First-principles data

crystal	space group	observed	functional	formation energy from the elements [eV atom⁻¹]
α-Cs3Sb2Cl9	P321, trigonal	-	r2SCAN+D3	-1.70
hexagonal NbCo3	P63mc, hexagonal	NbCo3 (phase not stated): formation enthalpy -14.1 kcal/mol (298 K)	revPBE	-0.09
layered LiCoO2	R-3m, rhombohedral	formation enthalpy -678.1 kJ/mol (powder, 298 K, high-temperature oxide melt drop solution calorimetry)	vdW-DF2	-1.81
hexagonal Ce3Ga3Ge2O10S3	P-62c, hexagonal	-	r2SCANh	-2.43
LiLuF4	I41/a	-	HSEsol	-3.92
A15 Ti3Au	-	-	BLYP	-0.36
BaFe2Se3	Pnma	-	LAK	-1.06
rhombohedral LiBaB9O15	R-3c, rhombohedral	-	DFT (r2SCAN)	-2.70